First-principles data

With r2SCAN+U, we obtain for B₂CuO₆Sr₂ [P2₁/c] a G of 33 GPa and a Young's modulus of 88 GPa.
With r2SCAN+rVV10, at 300 K with vibrations, we obtain for InK₂NaSb₂ [Cmce] an equilibrium volume at 300 K (r2SCAN + phonons) of 34.01 Å³ per atom.
With DFT (r2SCAN), we obtain for BeSiTa₂ [P2₁/m] a formation energy from the elements of -0.61 eV/atom.
With DFT (r2SCAN), we obtain for Ti₃Zr₄ [P6̄] a calculated density of 5.78 g/cm³, a formation energy with respect to competing phases of 45 meV atom⁻¹, a cohesive energy of 5.21 eV/atom and a Fermi-level density of states of 0.85 per eV per atom.
With DFT (r2SCAN), we obtain for the (001) surface of Na2MgBr4 [Cmmm] a surface energy γ of 0.22 J/m².
Calculations on AlN₂Ti₄ [Cmcm] with DFT (r2SCAN) yield a G of 120 GPa and a Young's modulus of 295 GPa.
Calculations on B₂Ca₂MgO₆ [C2/m] with DFT (r2SCAN) yield a total magnetic moment per atom of 0.00 μB/atom.
With DFT (r2SCAN), we obtain for N₅Zr₈ [R3̄m] a formation energy from the elements of -1.52 eV/atom.
Calculations on FeAl (iron monoaluminide) [P4/mmm] with DFT (r2SCAN) yield a V/N of 12.6 Å³ per atom. When FeAl (Pm-3m) is measured, the volume is 12.32 Å³/atom (diffraction).
Calculations on BaP₁₀Si₇ [P1] with DFT (r2SCAN) yield a total magnetic moment per atom of 0.00 μB/atom.
Calculations on the (011) surface plane of AgY₃ [Pnma] with DFT (r2SCAN) yield an E_vac − EF of 3.21 eV.
Calculations on Be2C [Fm-3m] with AFQMC on cohesion (against r2SCAN) yield an AFQMC correction to E_coh of -0.18 eV/atom.
Calculations on the (101) surface plane of Pt₇Sc₄Si₂ [Pbam] with DFT (r2SCAN) yield an E_vac − EF of 4.07 eV.
Calculations on the (107) surface of Fe8Pt [I4/mmm] with DFT (r2SCAN) yield an E_vac − EF of 4.63 eV.
Calculations on As₄S₈Si [F4̄3m] with hybrid DFT (HSE06) yield a calculated minimum direct band gap of 2.37 eV.
With r2SCAN+DMFT at 600 K with U = 8.5 eV, J = 0.93 eV and a fixed double counting, paramagnetic, we obtain for PTc₃ [I4̄2m] (u: 8.5, j: 0.93, double counting: fixed, bands: r2scan, kelvin: 600) a gap in the paramagnetic DMFT spectral function of 0.0 eV, a DMFT mass enhancement 1/Z of 1.37, a Sommerfeld coefficient γ per formula unit from DMFT of 7.5 mJ/(mol K²), a largest long-lived local moment along one axis in paramagnetic DMFT of 0.18 μB and a maximum DMFT instantaneous local moment √⟨m_z²⟩ of 1.93 μB.
With DFT (r2SCAN), we obtain for AgF₆Li₂ [P4₂/mnm] an energy required to liberate one F₂ molecule of 0.27 eV per molecule and a first-stage gravimetric F₂ release capacity of 8.1 %.
With r2SCAN+rVV10, we obtain for As₂GeS₆Tl₂ [P3̄] a calculated density of 5.23 g/cm³, a formation energy with respect to competing phases of 31 meV atom⁻¹ and a cohesive energy of 3.34 eV/atom.
Calculations on H₄MnTi [P4/mmm] with DFT (r2SCAN) yield a G of 57 GPa and a Young's modulus of 141 GPa.
With DFT (r2SCAN), we obtain for Cu₂GeSeTe₂ [Imm2] a formation energy from the elements of -0.15 eV/atom.
With r2SCAN+U, we obtain for tetragonal barium tungstate a calculated density of 6.33 g/cm³ and a formation energy with respect to competing phases of -86 meV atom⁻¹. In the lab, BaWO4 (I41/a) shows a density of 6.35 g/cm³ (tetragonal).
With DFT (r2SCAN), we obtain for the (111) surface of Ti6PdIn [Pm-3] a surface energy γ of 1.91 J/m².
Calculations on CoMn₂O₄ (cobalt manganite) [I4₁/amd] with HSE06, on the structure from r2SCAN+U, of the electrons alone, at long wavelengths yield a refr. index of 2.209 and a birefringence Δn of 0.295.
Calculations on the (130) surface plane of C₂Y₃ [C2/m] with DFT (r2SCAN) yield a surface energy γ of 1.17 J/m².
Calculations on MoNb₃O₆ [P1] with r2SCAN+U yield a G of 85 GPa and a Young's modulus of 226 GPa.
With r2SCAN+DMFT at 600 K with a fixed double counting, paramagnetic, we obtain for N₄Ti₃Zr [R3̄m] (double counting: fixed, bands: r2scan, kelvin: 600) a gap in the paramagnetic DMFT spectral function of 0.0 eV, a DMFT mass enhancement 1/Z of 1.16, a Sommerfeld coefficient γ per formula unit from DMFT of 7.9 mJ/(mol K²), a long-time μ_loc (DMFT) of 0.10 μB and an instantaneous local moment from dynamical mean-field theory of 1.434 μB.
With DFT (r2SCAN), we obtain for Co2Al5 [P63/mmc] a bulk elastic modulus of 139 GPa.
Calculations on KBi5S8 [Cm] with hybrid DFT (HSE06) yield a V/N of 30.2 Å³ per atom.
With r2SCAN+DMFT at 600 K with a fixed double counting, we obtain for orthorhombic perovskite O₃ScV (double counting: fixed, bands: r2scan, kelvin: 600) a proportion of states on the magnetic ions at the poorer edge of the DMFT band gap, defined as 0 if the gap is absent or set by a broad band of 82 %.
With r2SCAN+U, we obtain for Mg₂Mn₃O₈ [C2/m] a total magnetic moment per atom of 0.00 μB/atom.
Calculations on Ca2NI [R-3m] with AFQMC on cohesion (with the RPA's size correction) yield an atomisation energy per atom calculated with AFQMC of 3.811 eV/atom and a fraction of the cohesive energy due to electron correlation of 43 %.
Calculations on Na₂SiTe₄ [P2₁/c] with HSEsol yield a total magnetic moment per atom of 0.00 μB/atom.